cubic antiperovskite Mg3SbN by HSE06 hybrid DFT => calculated minimum direct band gap 1.56 eV [measured: Mg3SbN (Pm-3m): smallest direct gap = 1.3 eV (film, 295 K, optical absorption onset)]
elpasolite FeNaK2F6 by r2SCAN meta-GGA => largest local moment 4.02 Bohr magnetons, saturation magnetization 0.00 T, energy by which FM order is favored over the best competing order -1 meV per magnetic atom
Mg2NI (P21/c) by r2SCAN meta-GGA => magnetic moment per atom 0.00 μB/atom
MnRb2As2 (Ibam) by r2SCAN meta-GGA => E_form -0.52 eV/atom
SnSr2Te3 (I4/mmm) by r2SCAN+rVV10 => calculated density 5.28 g/cm^3, cohesive energy (E_coh) 3.90 eV/atom
Cd3GaSb3 (P21/c) by r2SCAN+rVV10 => calculated density 6.21 g/cm^3, decomposition energy ΔEd (compound minus competing phases) 55 meV per atom, cohesive energy (E_coh) 2.25 eV/atom
phosphorus(III) chloride (PCl3) (Pnma) by r2SCAN+rVV10 => cell volume per atom 27.2 A^3/atom
PtLiCs (P4/nmm) by r2SCAN meta-GGA => cell volume per atom 27.0 A^3/atom